Computed values

| Compound | Symmetry | Case | Functional | Remark | Result | measured |
|---|---|---|---|---|---|---|
| InGa2P3 | P3m1 | - | DFT (PBEsol) | - | mass density 4.408 g/cm3; mean nearest-neighbour (NN) spacing 2.395 Å; cell parameter a 3.932 Å; lattice parameter c 19.54 Å; average of the 4 shortest interatomic distances from the P site 2.421 Å | - |
| GaAl2P3 | Cc | - | PET-MAD-S 1.6+D3(BJ) (machine-learned potential) | - | average volume per atom 20 Å³ per atom | - |
| B2 RhAl | Pm-3m | - | DFT (PBEsol) | - | electronic density of states near the Fermi level (within about 0.2 eV) 0.266 states/eV per atom; Fermi velocity averaged over the Fermi surface 5.735 10⁵ m/s | - |
| MgSc2V2Cd | Cmmm | +2.4% biaxial strain in the (001) plane, other dimensions held | DFT (PBEsol) | - | electronic density of states near the Fermi level (within about 0.2 eV) 0.665 states/eV per atom; E_strain 9.218 meV/atom; mean in-plane stress σ∥ (positive = tensile) 3.212 GPa | - |
| rutile HfO2 | - | - | DFT (r2SCAN) | - | modulus of rigidity (Hill average) 108.6 GPa; Hill-averaged Young's modulus 281.0 GPa; elastic constant C11 284.8 GPa; elastic constant C13 153.8 GPa; elastic constant C33 488.1 GPa | HfO2 (P21/c): shear modulus 109.2 GPa (powder, sonic resonance at room temperature); HfO2 (monoclinic, P21/c): Young's modulus 240 GPa (298 K) |
| Ga4Al3As6P | I-4m2 | - | MACE-MPA-0 (machine-learned potential) | - | modulus of rigidity (Hill average) 35.84 GPa; Hill-averaged Young's modulus 92.61 GPa; elastic constant C11 132.8 GPa; elastic constant C12 33.39 GPa; elastic constant C13 59.43 GPa; elastic constant C33 98.60 GPa | - |
| CdGa2Se4 | I-4 | with the lattice vectors of CdGa2S4 | DFT (PBEsol) | - | bulk elastic modulus 70 GPa | unstrained CdGa2Se4 (I-4): bulk modulus 41.5 GPa (experimental value quoted from Grzechnik et al.) |
| Sn2CuO3 | Cmm2 | - | SevenNet-0 (machine-learned potential) | - | modulus of rigidity (Hill average) 10.91 GPa; Hill-averaged Young's modulus 28.98 GPa; ν (Hill average) 0.328; isotropic aggregate VP 2.811 km/s; S-wave velocity of the polycrystalline material 1.422 km/s; Debye temperature from elastic constants 181.4 K | - |
| ScHfNi4 | F-43m | - | PET-OMat-S (machine-learned potential) | - | lowest optical phonon frequency at Γ (imaginary shown as negative) 96.11 cm^-1 | - |
| NiPt | R-3m | - | AM05 | - | net magnetization 0.5 μB/atom | Ni0.5Pt0.5 (alloy, Fm-3m): saturation moment per atom 0.22 μB (average moment per atom) |
| ZrSnS4 | - | two-dimensional (2D) nanosheet | DFT (LDA) | - | ionisation energy 6.7 eV | - |
| spinel CuCr2Se4 | - | - | DFT (LDA) | - | cell parameter a 10.09 Å; mass density 6.245 g/cm3; mean nearest-neighbour (NN) spacing 2.350 Å | a = 10.335 Å (powder, X-ray diffraction), density 5.818 g/cm³ (spinel, ceramic, X-ray density) |
| YSc2InN4 | R-3m | ε_biax = +2% in the (10-10) plane, all other strains zero | DFT (PBEsol) | - | calculated energy band gap 0.6 eV | - |
| Ti2CuAl | P4/mmm | - | MACE-MPA-0 (machine-learned potential) | - | lowest optical phonon frequency at Γ (imaginary shown as negative) 151.5 cm^-1 | - |
| GaAlB2N4 | P3m1 | pressure: 2 GPa | rev-vdW-DF2 | - | electronic density of states near the Fermi level (within about 0.2 eV) 0.178 states/eV per atom | - |
| ZrNBr | - | sheet, -2% biaxial strain in its plane | PET-OMAD-S+D3(BJ) (machine-learned potential) | - | E_strain 11.70 meV/atom; average in-plane stress σ2D (+ tensile, − compressive) -5.332 N/m | - |
| CsKBrI | P4mm | - | DFT (PBEsol) | - | modulus of rigidity (Hill average) 4.79 GPa; Hill-averaged Young's modulus 12.40 GPa; elastic constant C11 20.18 GPa; elastic constant C12 13.40 GPa; elastic constant C13 4.07 GPa | - |
| InN | - | uniaxially strained by -0.75% along [1-100] | hybrid DFT (HSE06) | - | calculated energy band gap 0.5 eV | unstrained InN (P63mc): band gap 0.68 eV (300 K, direct) |
| ordered Ge0.25Si0.75 | P2/m | with the lattice vectors of SnSi3 | DFT (PBEsol) | - | conduction-band effective mass 0.12 m_e | - |
| Mn3FeSi4 | R3 | - | rSCAN | - | net magnetization 0.9 μB/atom | - |
| Zn4TeSSe2 | P3m1 | -2% biaxial strain in the (0001) plane | Stillinger-Weber (force field) | - | average volume per atom 23 Å³ per atom | - |
| Ba2PbAs2 | Cmc2_1 | - | MACE-MPA-0 (machine-learned potential) | - | ΔHf -0.8 eV/atom | - |
| Sr2AlNbO6 | P4/mmm | - | rSCAN | - | conduction-band effective mass 0.42 m_e | - |
| In3AlN3Sb | Pm | - | PET-OMat-S (machine-learned potential) | - | modulus of rigidity (Hill average) 35.38 GPa; Hill-averaged Young's modulus 92.18 GPa; ν (Hill average) 0.303; isotropic aggregate VP 4.480 km/s; S-wave velocity of the polycrystalline material 2.383 km/s; Debye temperature from elastic constants 303.4 K | - |
| GaN | - | pressure: 2.5 GPa | DFT (PBE) | - | lowest optical phonon frequency at Γ (imaginary shown as negative) 137.0 cm^-1 | - |
| zinc blende SiC | - | ε_biax = +3% in the (110) plane, all other strains zero | PBEsol0 | - | calculated direct band gap 6.055 eV | unstrained SiC (cubic, F-43m): smallest direct gap 6.0 eV (300 K) |
| SnZnO2 | Pm | pressure: 6 GPa | PBE+D3(BJ) | - | cell parameter a 4.634 Å; lattice parameter b 3.245 Å; lattice parameter c 10.89 Å; mass density 6.600 g/cm3; mean nearest-neighbour (NN) spacing 2.055 Å; min. Zn–1NN distance 1.995 Å | - |
| Al3S4 | Fd-3m | - | PET-MAD-S 1.6 (machine-learned potential) | - | bulk elastic modulus 83 GPa | - |
| AuGaSSe | Cm | ε_biax = +1% in the (001) plane, all other strains zero | PBE+D4 | doubtful | electronic density of states near the Fermi level (within about 0.2 eV) 0.126 states/eV per atom | - |
| NiHfF6 | Fm-3m | - | PET-OMat-S (machine-learned potential) | without LO-TO splitting | highest optical phonon frequency at Γ 671 cm^-1 | - |
| NbWMo2 | Pm | -2% (001) biaxial strain | DFT (PBEsol) | - | average volume per atom 16 Å³ per atom | - |
| Ba4Hf3ZrS12 | P-1 | -3% uniaxial strain along [001] | DFT (r2SCAN) | - | hole effective mass (harmonic mean over directions) 0.418 m_e; E_strain 9.060 meV/atom; tension-positive uniaxial stress -3.994 GPa | - |